Simulation summary

PBEsol gives wurtzite InN (P63mc) (-1% uniaxial strain along [0001]) (remark: doubtful: the gap is so narrow that the bands may be crossed or inverted) a calculated minimum direct band gap of 0.023 eV. When unstrained InN (P63mc) is measured, the band gap is 0.7 eV (approximate).
HSE06@PBE gives rock-salt NaF (Fm-3m) (-0.5% biaxial strain in the (001) plane) a calculated minimum direct band gap of 8.486 eV. Measurements on unstrained NaF (Fm-3m) find a band gap of 11.5 eV.
HSE06 gives trigonal Ca3Bi2 (calcium bismuthide) (P-3m1, no. 164) a calculated minimum direct band gap of 0.812 eV.
HSE06@PBE gives hexagonal LiBC (lithium borocarbide) (P63/mmc, no. 194) (3 GPa) a calculated minimum direct band gap of 1.965 eV.
GW (G0W0@PBE) gives antifluorite potassium selenide (Fm-3m, no. 225) (2 GPa) a calculated minimum direct band gap of 4.261 eV.
LDA gives tetragonal AlPO4 (aluminum phosphate) (I-4, no. 82) (12 GPa) a calculated minimum direct band gap of 6.704 eV.
WC predicts that cubic Ag2PtCl6 (silver hexachloroplatinate) (Fm-3m, no. 225) (constrained to the K2PtCl6 lattice) has a calculated minimum direct band gap of 1.469 eV.
PBEsol0 gives 2H-SiC (P63mc) (-0.8% biaxial strain in the (0001) plane) a calculated minimum direct band gap of 5.881 eV. Measurements on unstrained SiC (cubic, F-43m) find a smallest direct gap of 6.0 eV (300 K).
WC predicts that β-Li3N (P63/mmc) (+3% uniaxial strain along [1-100]) has a calculated minimum direct band gap of 2.202 eV.
GLLB-SC gives MgCdTe2 (P3m1) a calculated minimum direct band gap of 2.386 eV.
GW (G0W0@PBE) predicts that cubic zinc telluride (uniaxial strain ε = +3% along [111]) has a calculated minimum direct band gap of 2.060 eV. Measurements on unstrained ZnTe (zincblende, F-43m) find a band gap of 2.3 eV.
PBEsol predicts that zinc-blende cadmium telluride (F-43m, no. 216) (+2% (001) biaxial strain, out-of-plane dimension fixed) has a calculated minimum direct band gap of 0.487 eV. In experiments on unstrained CdTe (F-43m), the band gap is 1.5 eV (bulk).
HSE06@PBE predicts that C (Fd-3m) (-1% biaxial strain in the (001) plane) has a calculated minimum direct band gap of 6.877 eV. As measured, unstrained C (diamond, Fd-3m) has a smallest direct gap of 7.4 eV (298 K).
GW (G0W0@PBEsol) predicts that perovskite KZnF3 (Pm-3m) has a calculated minimum direct band gap of 9.165 eV.
GW (G0W0@PBE) gives alpha-cesium chloride (Pm-3m, no. 221) a calculated minimum direct band gap of 7.891 eV. Experiment gives it a band gap of 8.3 eV.
GFN1-xTB (tight binding) predicts that rhombohedral ordered Ge0.5Si0.5C (R3m, no. 160) has a calculated minimum direct band gap of 1.928 eV.
HSE06@PBE gives rutile SnO2 (P42/mnm) (at 4 GPa) a calculated minimum direct band gap of 2.959 eV. As measured, SnO2 (P42/mnm) has a band gap of 3.6 eV (n-type).
HSE06@PBE gives alpha-Zr2N2S (-1.5% (0001) biaxial strain) a calculated minimum direct band gap of 2.908 eV.
PBE0 gives wurtzite gallium nitride a calculated minimum direct band gap of 3.946 eV. When it is measured, the band gap is 3.5 eV (hexagonal, 0 K).
SCAN predicts that rhombohedral lanthanum aluminate (R-3c, no. 167) (6 GPa) has a calculated minimum direct band gap of 4.479 eV. Measurements on LaAlO3 (R-3c) at ambient pressure find a band gap of 5.6 eV (single crystal, optical measurement).
PBE0@PBE gives rock-salt potassium chloride a calculated minimum direct band gap of 7.325 eV. In experiments on it, the band gap is 8.5 eV (NaCl structure, approximate value).
LDA predicts that cubic barium fluoride (8 GPa) has a calculated minimum direct band gap of 7.308 eV. Experimentally, BaF2 (Fm-3m) at ambient pressure has a smallest direct gap of 11.0 eV (far-UV reflectance).
TPSS gives fluorite calcium fluoride a calculated minimum direct band gap of 8.221 eV. In experiments on it, the smallest direct gap is 12.1 eV (far-UV reflectance).
HSE06@PBE gives rhombohedral BAlN2 (R3m, no. 160) a calculated minimum direct band gap of 5.354 eV.
PBE0 gives w-BN (P63mc) (at 3 GPa) a calculated minimum direct band gap of 10.74 eV. Experiment gives BN (hexagonal (layered), P63/mmc) a smallest direct gap of 6.42 eV (film, 300 K, photocurrent excitation spectroscopy).
PBE0 gives rhombohedral GaBAs2 (R3m, no. 160) a calculated minimum direct band gap of 1.773 eV.
HSE06@PBE predicts that SiO2 (Cc) has a calculated minimum direct band gap of 7.532 eV. Experiment gives SiO2 (P42/mnm) an optical gap of 8.75 eV (single crystal, 290 K, optical absorption threshold).
GW (G0W0@PBEsol) gives cubic zinc selenide a calculated minimum direct band gap of 2.333 eV. Experimentally, ZnSe (F-43m) has a band gap of 2.7 eV (bulk).
HSE06@PBE predicts that zinc-blende GaAs (F-43m) (+2.4% uniaxial strain along [110]) has a calculated minimum direct band gap of 1.029 eV. As measured, unstrained GaAs (zincblende, F-43m) has a band gap of 1.42 eV (300 K, spectroscopic ellipsometry).
r²SCAN gives cubic lithium antimonide (uniaxial strain ε = +1% along [111]) a calculated minimum direct band gap of 3.048 eV. In the lab, Li3Sb (Fm-3m) shows a smallest direct gap of 3.1 eV (film, optical).
GW (G0W0@PBE) gives antifluorite lithium sulfide (uniaxial strain ε = -3% along [111]) a calculated minimum direct band gap of 6.114 eV.
HSEsol predicts that half-Heusler ZrCoAs has a calculated minimum direct band gap of 2.726 eV.